At the GFN1-xTB (tight binding) level, B2PAs (P-4m2) (at 4 GPa) shows a volume of 12.2 A^3/atom.
At the r2SCAN level, BaRhCoP2 (I-4m2) shows a volume of 18.8 A^3/atom.
According to PBEsol, AlAg₂BO₄ (I4̄) has a volume of 10.8 A^3/atom.
At the GAM level, δ-SnAu (uniaxially strained by -0.5% along [0001]) shows a volume of 25.9 A^3/atom. As measured, unstrained SnAu (P63/mmc) has a volume of 22.35 Å³/atom (diffraction).
According to HSEsol, La₂MgSr (Pmm2) has a volume of 36.3 A^3/atom.
According to r²SCANh, Zr₄Te₃Se (C2) has a volume of 23.1 A^3/atom.
According to WC, WC-type ZrS has a volume of 17.5 A^3/atom. When ZrS (P4/nmm) is measured, the volume is 19.88 Å³/atom (diffraction).
At the optB88-vdW level, LaPtSiN (P4/nmm) shows a volume of 17.0 A^3/atom.
At the PET-OMAD-S (machine-learned potential) level, HfSi₅C₆ (R3) shows a volume of 11.1 A^3/atom.
According to PBEsol, LuOsSi3 (I4mm) has a volume of 16.6 A^3/atom.
According to PET-OMat-S (machine-learned potential), CdLiSb (P6₃mc) has a volume of 25.2 A^3/atom.
According to r2SCAN, LaCu2P2 (P-3m1) has a volume of 18.4 A^3/atom.
At the r²SCAN+rVV10 level, LiNi₄Sb (C2/m) shows a volume of 11.9 A^3/atom.
According to PBEsol, MoZnO₄ (P2₁/c) has a volume of 26.1 A^3/atom. When MoZnO4 (P-1) is measured, the volume is 14.27 Å³/atom (diffraction).
According to PBEsol+D3, ZnCdMg₂O₄ (Pmmm) has a volume of 10.4 A^3/atom.
At the LC-ωPBE level, Ba4P2IBr (P2/m) shows a volume of 38.9 A^3/atom.